Cs2ZnS2 (Ibam), +1.5% biaxial strain in the (001) plane by LDA → average volume per atom 30 A^3/atom
tetragonal BiOCl (P4/nmm) by PBE+D3(BJ) → electron band mass 0.38 m_e
MoTeBr (F-43m) by SevenNet-l3i5 (machine-learned potential) → ΔH_f -0.4 eV per atom
Fe6Ge6Nb (P6/mmm, #191), ferromagnetic (0001) sheets with alternating magnetization by PBE → cell length a 5.033 Å, c 8.074 Å, mass density 8.096 g cm⁻³, average nearest-neighbor distance ⟨d_NN⟩ 2.521 Å; vs measured: Fe6Ge6Nb (P6/mmm): a = 5.01, c = 8.013 Å (powder, neutron diffraction)